DFT results

Task: estimate the HSE06 hybrid DFT result for Ti₃V₂O₉ (C2/c, no. 15).
Answer: maximum magnetic moment on an individual atom 1.45 μ_B, μ_0M_s 0.00 T and energy change from FM to the most stable non-FM ordering -5 meV per magnetic atom

Task: estimate the HSE06 hybrid DFT result for CuMg₅O₆ (C2/m, no. 12).
Answer: maximum magnetic moment on an individual atom 0.76 μ_B, μ_0M_s 0.00 T and energy change from FM to the most stable non-FM ordering -2 meV per magnetic atom

Task: estimate the PBE0 result for GdIn₃Ga₈F₃₆ (P3̄m1, no. 164) (remark: the magnetic order is undecided).
Answer: maximum magnetic moment on an individual atom 6.83 μ_B and μ_0M_s 0.11 T

Q: What does r²SCAN+U give for Cr₂WO₆ (Pbcn, no. 60)?
A: The maximum magnetic moment on an individual atom is 2.43 μ_B, the μ_0M_s is 0.00 T and the energy change from FM to the most stable non-FM ordering is -3 meV per magnetic atom.
As measured, Cr2WO6 (P42/mnm) has an ordered moment of 2.14 μB (for Cr, 4.2 K).

Task: estimate the r²SCAN+U result for Ca4Fe14O25 (R32).
Answer: maximum magnetic moment on an individual atom 3.97 μ_B, μ_0M_s 0.47 T and energy change from FM to the most stable non-FM ordering -169 meV per magnetic atom

Q: What does r²SCAN+rVV10 give for CdMnTe₂ (P4̄m2, no. 115)?
A: The maximum magnetic moment on an individual atom is 4.34 μ_B, the μ_0M_s is 0.00 T and the energy change from FM to the most stable non-FM ordering is -63 meV per magnetic atom.

Q: What does r2SCAN meta-GGA give for Cu3HfTa3O12 (R-3) (remark: the magnetic order is undecided)?
A: The maximum magnetic moment on an individual atom is 0.50 μ_B, the μ_0M_s is 0.11 T, the abs(P(E_F)) is 100 % and the energy change from FM to the most stable non-FM ordering is 2 meV per magnetic atom.

Q: What does r2SCAN meta-GGA give for CaFeO₂ (R3̄m, no. 166)?
A: The maximum magnetic moment on an individual atom is 3.51 μ_B, the μ_0M_s is 0.00 T and the energy change from FM to the most stable non-FM ordering is -1 meV per magnetic atom.

Q: What does r2SCAN meta-GGA give for Ti₈Ru₁₃Ge₇ (P4/nmm, no. 129) (remark: the magnetic order is undecided)?
A: The maximum magnetic moment on an individual atom is 0.43 μ_B, the μ_0M_s is 0.00 T, the abs(P(E_F)) is 0.00 % and the energy change from FM to the most stable non-FM ordering is -4 meV per magnetic atom.

Q: What does r2SCAN meta-GGA give for Sr₈Ca₇CrO₁₆ (P1̄, no. 2) (remark: the magnetic order is undecided)?
A: The maximum magnetic moment on an individual atom is 3.14 μ_B, the μ_0M_s is 0.09 T and the energy change from FM to the most stable non-FM ordering is 0.0 meV per magnetic atom.

Task: estimate the r²SCAN+rVV10 result for Ge₃₁MoAsTe₇Se₂₄ (Cm, no. 8) (remark: the magnetic order is undecided).
Answer: maximum magnetic moment on an individual atom 2.05 μ_B, μ_0M_s 0.02 T and energy change from FM to the most stable non-FM ordering 0.0 meV per magnetic atom

Q: What does r²SCAN+rVV10 give for BaW3N6 (P63/mcm) (remark: the magnetic order is undecided)?
A: The maximum magnetic moment on an individual atom is 0.16 μ_B, the μ_0M_s is 0.18 T, the abs(P(E_F)) is 57 % and the energy change from FM to the most stable non-FM ordering is 1 meV per magnetic atom.

Q: What does r2SCAN meta-GGA give for Mn₅RhIr₄Pd (I4mm, no. 107)?
A: The maximum magnetic moment on an individual atom is 3.81 μ_B, the μ_0M_s is 0.00 T, the abs(P(E_F)) is 0.00 % and the energy change from FM to the most stable non-FM ordering is -194 meV per magnetic atom.

Q: What does r²SCAN+U give for Ba₅FeMo₄O₂₀ (I4₁/a, no. 88) (remark: the magnetic order is undecided)?
A: The maximum magnetic moment on an individual atom is 1.45 μ_B, the μ_0M_s is 0.00 T and the energy change from FM to the most stable non-FM ordering is 0.0 meV per magnetic atom.

Task: estimate the r²SCAN+U result for Cu₂PoO₄ (I4₁/a, no. 88).
Answer: maximum magnetic moment on an individual atom 0.64 μ_B, μ_0M_s 0.00 T and energy change from FM to the most stable non-FM ordering -9 meV per magnetic atom

Task: estimate the r2SCAN meta-GGA result for ScTaMnCo3 (R3m).
Answer: maximum magnetic moment on an individual atom 2.74 μ_B, μ_0M_s 0.78 T, abs(P(E_F)) 12 % and energy change from FM to the most stable non-FM ordering 53 meV per magnetic atom

Q: What does r2SCAN meta-GGA give for Ir2FeGa (Fm-3m)?
A: The maximum magnetic moment on an individual atom is 3.40 μ_B, the μ_0M_s is 0.97 T, the abs(P(E_F)) is 69 % and the energy change from FM to the most stable non-FM ordering is 96 meV per magnetic atom.

Q: What does r2SCAN meta-GGA give for Mg3Cr2F12 (P21212)?
A: The maximum magnetic moment on an individual atom is 2.38 μ_B, the μ_0M_s is 0.00 T and the energy change from FM to the most stable non-FM ordering is -13 meV per magnetic atom.

Q: What does r2SCAN meta-GGA give for Ti₃V₂Ru₂ (R3̄m, no. 166)?
A: The maximum magnetic moment on an individual atom is 0.65 μ_B, the μ_0M_s is 0.00 T, the abs(P(E_F)) is 0.00 % and the energy change from FM to the most stable non-FM ordering is -14 meV per magnetic atom.

Task: estimate the r2SCAN meta-GGA result for Mn4SnSe8 (F-43m).
Answer: maximum magnetic moment on an individual atom 3.88 μ_B, μ_0M_s 0.59 T, abs(P(E_F)) 83 % and energy change from FM to the most stable non-FM ordering 28 meV per magnetic atom

Q: What does r2SCAN meta-GGA give for GdAsO4 (I41/amd)?
A: The maximum magnetic moment on an individual atom is 6.88 μ_B, the μ_0M_s is 0.00 T and the energy change from FM to the most stable non-FM ordering is -1 meV per magnetic atom.

Q: What does HSE06 hybrid DFT give for Cu8Mo3O16(SO4) (Pm)?
A: The maximum magnetic moment on an individual atom is 0.76 μ_B, the μ_0M_s is 0.05 T and the energy change from FM to the most stable non-FM ordering is -3 meV per magnetic atom.

Q: What does r2SCAN meta-GGA give for Ba₃₅GdGe₁₆O₄ (Pm, no. 6) (remark: the magnetic order is undecided)?
A: The maximum magnetic moment on an individual atom is 6.85 μ_B, the μ_0M_s is 0.05 T, the abs(P(E_F)) is 85 % and the energy change from FM to the most stable non-FM ordering is 2 meV per magnetic atom.

Q: What does r²SCAN+U give for brownmillerite (Ca₂FeAlO₅)?
A: The maximum magnetic moment on an individual atom is 3.71 μ_B, the μ_0M_s is 0.00 T and the energy change from FM to the most stable non-FM ordering is -107.6 meV per magnetic atom.

Q: What does r2SCAN meta-GGA give for ScVO₃ (R3̄, no. 148) (remark: the magnetic order is undecided)?
A: The maximum magnetic moment on an individual atom is 1.52 μ_B, the μ_0M_s is 0.43 T and the energy change from FM to the most stable non-FM ordering is -1 meV per magnetic atom.

Task: estimate the HSE06 hybrid DFT result for wolframite-type MnWO₄.
Answer: maximum magnetic moment on an individual atom 4.20 μ_B, μ_0M_s 0.00 T and energy change from FM to the most stable non-FM ordering -9 meV per magnetic atom
Experimentally, it has an ordered moment of 4.6 μB (for Mn, at a low temperature, by neutron powder diffraction, on a polycrystal).

Q: What does r²SCAN+U give for LiBa₂OsO₆ (Fm3̄m, no. 225)?
A: The maximum magnetic moment on an individual atom is 0.46 μ_B, the μ_0M_s is 0.09 T and the energy change from FM to the most stable non-FM ordering is 5 meV per magnetic atom.

Q: What does r2SCAN meta-GGA give for MnHfTe (P4/nmm, no. 129) (remark: the magnetic order is undecided)?
A: The maximum magnetic moment on an individual atom is 3.60 μ_B, the μ_0M_s is 0.48 T and the abs(P(E_F)) is 36 %.

Task: estimate the r2SCAN meta-GGA result for Ta₇V₃O₂₀ (Cmmm, no. 65).
Answer: maximum magnetic moment on an individual atom 2.04 μ_B, μ_0M_s 0.00 T and energy change from FM to the most stable non-FM ordering -25 meV per magnetic atom

Task: estimate the r2SCAN meta-GGA result for TlNb₁₂WO₃₃ (Pmmm, no. 47) (remark: the magnetic order is undecided).
Answer: maximum magnetic moment on an individual atom 0.35 μ_B, μ_0M_s 0.02 T, abs(P(E_F)) 100 % and energy change from FM to the most stable non-FM ordering 0.0 meV per magnetic atom

Q: What does r2SCAN meta-GGA give for Ba₆NiBi₂ (Amm2, no. 38)?
A: The maximum magnetic moment on an individual atom is 0.48 μ_B, the μ_0M_s is 0.00 T, the abs(P(E_F)) is 0.00 % and the energy change from FM to the most stable non-FM ordering is -48 meV per magnetic atom.

Task: estimate the r2SCAN meta-GGA result for RbSr₂GdSn₁₂O₁₆ (P3, no. 143) (remark: the magnetic order is undecided).
Answer: maximum magnetic moment on an individual atom 6.89 μ_B, μ_0M_s 0.13 T and energy change from FM to the most stable non-FM ordering 0.0 meV per magnetic atom